When RbLaHfZrO6 (Cm) (1 + 1 superlattice) is calculated with DFT (PBE), the formation energy is -3.24 eV/atom. We ran optB88-vdW on HfCoNi (P-4m2) (2 + 2 superlattice) and found that its N(E) within ~0.4 eV of EF is 1.079 states/eV per atom, its spin polarisation of the electronic states near the Fermi level is -7.68 % and its highest spin magnetic moment among all atomic sites is 0.201 μB. When MgCdO2 (P-4m2) is calculated with DFT (PBEsol) (remark: doubtful), the εs is 8.5. When Mo1 S2 Te2 W1 (P3m1, no. 156) is calculated with PBE+D3(BJ), the lattice constant a is 3.319 angstrom, the unit-cell edge length c is 12.80 angstrom, the density is 8.146 g/cm³, the mean nearest-neighbour distance is 2.519 angstrom and the mean separation ⟨d⟩ between sulfur and its 3 closest neighbors is 2.421 angstrom. We ran PET-MAD-S 1.6 (machine-learned potential) on ordered Ga0.5Al0.5Sb (Cm, no. 8) and found that its GH is 26.86 GPa, its VRH Young's modulus is 68.33 GPa, its Γ-point frequency of the computational cell's topmost phonon branch is 314.8 cm-1, its ν_VRH is 0.272, its empirical Vickers hardness estimate is 4.055 GPa and its polycrystalline longitudinal elastic wave velocity vl is 4.213 km/s. In experiments on Ga0.5Al0.5Sb (alloy, F-43m), the Knoop hardness is 335 kgf/mm² (polycrystal). When Ge1 Si1 Ti1 Zr1 (Pm, no. 6) is calculated with DFT (r2SCAN), the formation energy is -0.81 eV/atom. We ran DFT (PBE) on FeNiSeTe (P3m1) (3 + 3 superlattice) and found that its density is 7.686 g/cm³, its mean nearest-neighbour distance is 2.539 angstrom, its lattice constant a is 3.930 angstrom, its unit-cell edge length c is 15.56 angstrom, its mean separation ⟨d⟩ between iron and its 8 closest neighbors is 2.603 angstrom and its mean separation ⟨d⟩ between nickel and its 8 closest neighbors is 2.615 angstrom. We ran rev-vdW-DF2 on a free-standing 2D crystal of Bi1 Ge2 Sb1 Se5 (remark: doubtful) and found that its IP is 5.55 eV. We ran DFT (PBEsol) on NiCuIn (P3m1) and found that its formation energy is 0.23 eV/atom. When a sheet of VS2 (two layers, turned 180°, S over S) is calculated with DFT (LDA) (remark: doubtful), the bilayer binding energy is 0.165 J m⁻². When C2 Mo2 Nb1 Si2 W1 (P3m1, no. 156) (SL with (m, n) = (1, 1)) is calculated with DFT (LDA), the N(E) within ~0.4 eV of EF is 0.536 states/eV per atom. We ran DFT (PBEsol) on Ge4 Nb1 Ti2 Zr1 (Pmmm, no. 47) (SL with (m, n) = (1, 1)) and found that its calculated E_gap is 0.00 eV. We ran PET-OMAD-S+D3(BJ) (machine-learned potential) on PbZrO3 (lead zirconate) (P4mm, no. 99) and found that its mean atomic volume is 14.1 Å³/atom. When PbZrO3 (Pbam) is measured, the volume is 14.27 Å³/atom (100 K, diffraction). When a free-standing 2D crystal of C2 Nb1 Sb1 (2L, parallel, top-layer Sb over bottom-layer Nb) is calculated with PBE+D3(BJ), the E_vac − EF is 4.75 eV. We ran PBE+D3(BJ) on a sheet of SnTe2 (two layers, parallel, Te over Te) and found that its calculated E_gap is 0.00 eV. We ran DFT (LDA) on a free-standing 2D crystal of TiTe2 (titanium ditelluride) (parallel-stacked bilayer, Te on top of Te) and found that its E_vac − EF is 5.06 eV. When Ge1 K1 Sb1 (P6_3mc, no. 186) is calculated with DFT (PBEsol) (remark: doubtful: the gap is so narrow that the bands may be inverted), the orientationally averaged effective hole mass (harmonic average) is 0.229 mₑ. We ran PET-MAD-S 1.6 (machine-learned potential) on HfTiBC (Pc) (2 + 2 superlattice) (remark: doubtful: it relaxed to a cell whose proportions differ from the given one's by over 8%) and found that its bulk modulus B is 198 GPa. When S4 Se3 Te1 W4 (Pm, no. 6) is calculated with rev-vdW-DF2 (remark: doubtful), the electron effective mass is 0.53 mₑ. When a free-standing 2D crystal of Se1 Te1 W1 (2L, parallel, top-layer Te over bottom-layer Se) is calculated with HSE06@PBE (remark: doubtful), the electron affinity (EA) is 4.13 eV. When a free-standing 2D crystal of InTe (indium monotelluride) (untwisted bilayer, Te facing a hollow of the other layer) is calculated with PBEsol+D3, the bilayer binding energy is 0.324 J m⁻². When a free-standing 2D crystal of ordered GaSe0.5S0.5 is calculated with DFT (LDA) (remark: doubtful), the IP is 5.91 eV. We ran SevenNet-0 (machine-learned potential) on Mn2NiCuBiSb (Pmm2) (1 + 1 superlattice) and found that its mean atomic volume is 19.1 Å³/atom. When Cd2 Mg2 Se1 Te3 (Pmm2, no. 25) is calculated with PET-OMat-S (machine-learned potential), the formation energy is -0.73 eV/atom.